Calculated properties

Experiment gives Fe2TiO4 (phase not stated) an ordered moment of 4.2 μB (for Fe, 4.2 K). inverse spinel Fe₂TiO₄ (Imma, no. 74) was studied in rev-vdW-DF2, where its spin magnetic moment μS on the iron atom equals 3.14 μ_B.

In the lab, Fe4N (Pm-3m) shows an ordered moment of 2.98 μB (E2_1 cubic, for Fe, 1a site). Within r²SCAN-L, roaldite (Fe₄N) is found to have a spin magnetic moment μS on the iron atom of 3.04 μ_B.

Within r²SCAN-L, pyrite FeS2 (Pa-3) is found to have a spin magnetic moment μS on the iron atom of 0.00 μ_B.

Within r²SCAN+D4, FeSi₂ (Cmce, no. 64) is found to have a spin magnetic moment μS on the iron atom of 0.00 μ_B.

When Fe3O4 (Fd-3m) is measured, the ordered moment is 3.6 μB (single crystal, for Fe, 298 K, B (octahedral) site, possibly 1.2% Ti, room temperature uncertain). Within PBEsol, magnetite (Fe₃O₄) is found to have a spin magnetic moment μS on the iron atom of 3.31 μ_B.

In the lab, FeTe (P4/nmm) shows an ordered moment of 2.3 μB (for Fe, approximate). Within PBE+U, tetragonal FeTe (P4/nmm, no. 129) is found to have a spin magnetic moment μS on the iron atom of 3.39 μ_B.

Experiment gives Fe2O3 (R-3c) an ordered moment of 5 μB (α, corundum, for Fe). Within HSE06+D3, α-Fe2O3 (R-3c) is found to have a spin magnetic moment μS on the iron atom of 3.92 μ_B.

Measurements on FeCl2 (R-3m) find an ordered moment of 4.5 μB (rhombohedral, for Fe, neutron diffraction). lawrencite (FeCl2) (R-3m) was studied in PBE+D3 (remark: D3 may have made this false), where its spin magnetic moment μS on the iron atom equals 3.47 μ_B.

szomolnokite (FeSO4·H2O) (C2/c) was studied in HSE06, where its spin magnetic moment μS on the iron atom equals 3.48 μ_B.

As measured, FeBr2 (P-3m1) has an ordered moment of 4.4 μB (CdI2 type, for Fe, extrapolated to 0 K). FeBr₂ (P3̄m1, no. 164) was studied in B3LYP (remark: it relaxed far from the starting structure), where its spin magnetic moment μS on the iron atom equals 3.62 μ_B.

Within vdW-DF2, Fe₃Al₂Si₄ (Cmcm, no. 63) is found to have a spin magnetic moment μS on the iron atom of 0.00 μ_B.

In the lab, Fe3Al (Fm-3m) shows an ordered moment of 2.14 μB (D03, for Fe, the other Fe site, not Fe1). Fe₃Al (Fm3̄m, no. 225) was studied in BEEF-vdW, where its spin magnetic moment μS on the iron atom equals 2.48 μ_B.

In the lab, SrFe2As2 (I4/mmm) shows an ordered moment of 1.01 μB (for Fe, in the slightly orthorhombic phase below 205 K, at 1.5 K, by neutron diffraction, on a powder). Within revTPSS, SrFe₂As₂ (I4/mmm, no. 139) is found to have a spin magnetic moment μS on the iron atom of 2.08 μ_B.

Experiment gives MgFe2O4 (spinel, Fd-3m) an ordered moment of 2.48 μB (for Fe, Fe3+ on octahedral B site, 14 mol% Mg on A sites, neutron diffraction). Within rVV10, MgFe2O4 (Imma) is found to have a spin magnetic moment μS on the iron atom of 3.35 μ_B.

When Cs2NaFeCl6 (Fm-3m) is measured, the ordered moment is 3.4 μB (for Fe, 1.5 K, neutron powder diffraction). Within r²SCAN+D3, elpasolite Cs₂NaFeCl₆ is found to have a spin magnetic moment μS on the iron atom of 4.00 μ_B.

In the lab, Fe3Ga (Fm-3m) shows an ordered moment of 2.5 μB (for Fe). D03 Fe3Ga (Fm-3m) was studied in PBEsol, where its spin magnetic moment μS on the iron atom equals 2.39 μ_B.

Measurements on FeB (Pnma) find an ordered moment of 1.1 μB (for Fe, 4 K, magnetisation). Within PBE+D3, β-FeB (Pnma) is found to have a spin magnetic moment μS on the iron atom of 1.17 μ_B.

In experiments on FeTiO3 (R-3), the ordered moment is 4 μB (ilmenite, for Fe). ilmenite FeTiO₃ (R3̄, no. 148) was studied in optB86b-vdW, where its spin magnetic moment μS on the iron atom equals 3.35 μ_B.

Experiment gives Fe2GeO4 (Fd-3m) an ordered moment of 3 μB (for Fe, give or take 0.1, in a non-coplanar order with six propagation vectors, by neutron diffraction, on a single crystal). Fe2GeO4 (Fd-3m) was studied in LDA, where its spin magnetic moment μS on the iron atom equals 3.27 μ_B.

Measurements on FeAl (Pm-3m) find an ordered moment of 0 μB (for Fe). FeAl (Pm-3m) was studied in B3LYP, where its spin magnetic moment μS on the iron atom equals 2.66 μ_B.

Within PBE0, Fe₂B₂O₅ (P1̄, no. 2) is found to have a spin magnetic moment μS on the iron atom of 3.43 μ_B.

orthoferrite YFeO₃ was studied in r²SCAN+D3, where its spin magnetic moment μS on the iron atom equals 3.80 μ_B.

Experimentally, FeGe (P213) has an ordered moment of 1 μB (for Fe). Within r²SCANh, cubic FeGe is found to have a spin magnetic moment μS on the iron atom of 2.72 μ_B.

Measurements on HoFeO3 (Pnma) find an ordered moment of 4.6 μB (for Fe, 43 K). HoFeO₃ (Pnma, no. 62) was studied in B3LYP (remark: 4f moments left out), where its spin magnetic moment μS on the iron atom equals 3.92 μ_B.

Experiment gives FePt (P4/mmm) an ordered moment of 2.8 μB (for Fe, by neutron diffraction, on a bulk sample). L10 FePt (P4/mmm) was studied in vdW-DF-cx, where its spin magnetic moment μS on the iron atom equals 2.93 μ_B and its spin magnetic moment μS on the platinum atom equals 0.00 μ_B.

In experiments on Fe2B (I4/mcm), the ordered moment is 1.9 μB (tetragonal CuAl2-type, for Fe). Within r²SCAN, CuAl2-type Fe₂B is found to have a spin magnetic moment μS on the iron atom of 2.46 μ_B.

In experiments on FeV2O4 (Fd-3m), the ordered moment is 0.85 μB (spinel, for V). FeV2O4 (Fd-3m) was studied in PBE+U, where its spin magnetic moment μS on the iron atom equals 3.29 μ_B and its spin magnetic moment μS on the vanadium atom equals 1.53 μ_B.

Within vdW-DF-cx, Fe2BP3O12 (P63/m) is found to have a spin magnetic moment μS on the iron atom of 3.75 μ_B.

La₄FeSb₂S₁₀ (Pbcm, no. 57) was studied in r²SCAN0, where its spin magnetic moment μS on the iron atom equals 3.44 μ_B.

K₂FeGe₃Se₈ (P2₁, no. 4) was studied in B3LYP (remark: it relaxed far from the starting structure), where its spin magnetic moment μS on the iron atom equals 3.46 μ_B.

Within RPBE, FeGe(OH)6 (P1) is found to have a spin magnetic moment μS on the iron atom of 3.45 μ_B.

In experiments on Fe2MnSi (Fm-3m), the ordered moment is 2.3 μB (L2_1 full Heusler, for Mn, neutron diffraction). Within r²SCAN0, Fe2MnSi (Fm-3m) is found to have a spin magnetic moment μS on the iron atom of 2.79 μ_B and a spin magnetic moment μS on the manganese atom of 4.00 μ_B.